## monoclinic wolframite ScNbO4
DFT (PBEsol) results
computed widest gap in the density of states around EF: 3.529 eV
computed energy of the lowest unoccupied state relative to the highest occupied state: 3.529 eV
experimental value: band gap 4.8 eV (monoclinic wolframite-type, powder, UV-vis diffuse reflectance)

## La2SbTe3 (No. 129), (100) slab, 8.8 Å film
DFT-LDA results
remark: doubtful: it includes the strain energy of another functional's geometry
surface energy γ: 0.76 J m-2

## Ge2Sb4SeTe7 (Pm), neutral Sb-on-Ge antisite (site 1 of 2), 28-atom cell, from the pure elements
DFT-LDA results
remark: doubtful: it includes the strain energy of another functional's geometry
energy of formation: 0.30 eV

## CaSiN2 (No. 122), (110) slab, 5.5 Å film
HSEsol results
computed smallest valence-to-conduction band gap at the same k-point: 3.603 eV
experimental value: bulk CaSiN2 (orthorhombic, Pbca): optical gap 4.16 eV (powder, diffuse reflection spectrum)

## RuCoNi (No. 107)
HSE03 results
computed band gap: 0.00 eV

## Ta3Te4 (No. 176)
HISS results
computed band gap: 0.00 eV

## RaAgPoF (No. 129), (101) slab, 8.4 Å film
DFT (r2SCAN) results
valence band maximum below the vacuum level: 2.64 eV

## AlInGa6Te6S2 (No. 8)
DFT-LDA results
computed band gap: 0.47 eV

## PbTe2 (Pnnm), (001) surface, 9.5 Å film
hybrid DFT (HSE06) results
valence band maximum below the vacuum level: 4.75 eV

## Ba2PdSe (No. 166), neutral Ba vacancy, 28-atom cell
hybrid DFT (HSE06) results
computed widest gap in the density of states around EF: 0.620 eV
computed energy of the lowest unoccupied state relative to the highest occupied state: 0.000 eV
max. atomic spin moment ms: 0.240 μ_B

## Li2SiS3 (No. 36)
DFT (PBEsol) results
mean atomic volume: 19.2 Å3/atom

## DyRuAsO (No. 129), (100) slab, 4.0 Å film
DFT (PBEsol) results
magnetization M: 1.25 μB per atom

## CsMgH3 (No. 166), Na on the Mg site (site 1 of 2), 16.7% Na
mBJ results
total magnetic moment per cell: 1 μ_B
max. atomic spin moment ms: 0.078 μ_B

## YRuZn2 (No. 139), neutral Zn vacancy, 32-atom cell
hybrid DFT (HSE06) results
average DOS within approximately ±0.4 eV of the Fermi level: 0.297 states/eV per atom

## InSiTe3 (No. 162), Li on the In site, 1 in 6
PBEsol+D3(BJ) results
remark: doubtful: it includes the strain energy of another functional's geometry
substitution energy E_sub: -0.05 eV

## Cu2TeS (No. 4)
HSE12s results
average DOS within approximately ±0.4 eV of the Fermi level: 0.103 states/eV per atom

## YV4Cu3O12 (No. 204), neutral Cu vacancy, 40-atom cell, from the pure elements
DFT (PBEsol) results
remark: doubtful
energy of formation: -0.21 eV

## Si2CN4 (Aea2), Mn substituting for Si, 12.5% Mn
DFT (PBEsol) results
total magnetic moment per cell: 3 μ_B

## YB6 (Pm-3m), Cr substituting for Y, 1 in 4
DFT (r2SCAN) results
average DOS within approximately ±0.4 eV of the Fermi level: 0.119 states/eV per atom
spin polarisation of the electronic states near the Fermi level: -0.41 %
total magnetic moment per cell: 4.354 μ_B
max. atomic spin moment ms: 4.000 μ_B

## Mg2VBr6 (C2/m), sheet, 2 layers
r2SCAN+D3(BJ) results
valence band maximum below the vacuum level: 5.39 eV

## Ti5Zn4Al (P4/mmm)
DFT (r2SCAN) results
lattice parameter a: 2.804 Å
c lattice constant: 19.77 Å
crystal density: 5.638 g/cm³
mean nearest-neighbor separation: 2.786 Å
average distance d_avg from Al to the 12 nearest atoms: 2.844 Å

## Nb3Te2 (I4/mmm)
DFT-LDA results
average DOS within approximately ±0.2 eV of the Fermi level: 0.512 states/eV per atom

## Bi3Te2S (P-3m1), Br substituting for Te (6-fold site), 1 in 12
HSE06+D3(BJ) results
remark: doubtful: it includes the strain energy of another functional's geometry
substitution energy E_sub: -0.20 eV

## Nb4Fe2NiPtSn4 (No. 82)
DFT (PBEsol) results
longitudinal sound speed in the polycrystalline material: 5.361 km/s
S-wave velocity of the polycrystalline material: 2.817 km/s
Debye temperature (elastic): 358.2 K

## U2Co2In (No. 127), Y on the U site, 1 in 12
LDA+SOC results
remark: doubtful: it includes the strain energy of another functional's geometry
substitution energy E_sub: -1.09 eV

## TiSiO4 (No. 109)
LDA+U results
mean atomic volume: 9.0 Å3/atom

## In7Te10 (No. 155)
optB88-vdW results
remark: doubtful: it includes the strain energy of another functional's geometry
enthalpy of formation: -0.31 eV atom⁻¹

## BaGd2PdO5 (No. 127)
DFT (PBEsol) results
computed band gap: 2.22 eV

## Hf2TaAu (P4/mmm), neutral Ta-on-Hf antisite, 32-atom cell
DFT (r2SCAN) results
average DOS within approximately ±0.4 eV of the Fermi level: 0.827 states/eV per atom

## IrRh3 (No. 221), (111) slab, 10.9 Å film
HSE12s results
work function: 5.04 eV

## Sr2Ag4GaSn3 (No. 21), Ba on the Sr site, 1 in 6
PET-OMat-S (machine-learned potential) results
substitution energy E_sub: -0.14 eV

## Mg2InSbN4 (No. 31), Na on the Mg site, 1 in 16
DFT-LDA results
total magnetic moment per cell: 1 μ_B
max. atomic spin moment ms: 0.451 μ_B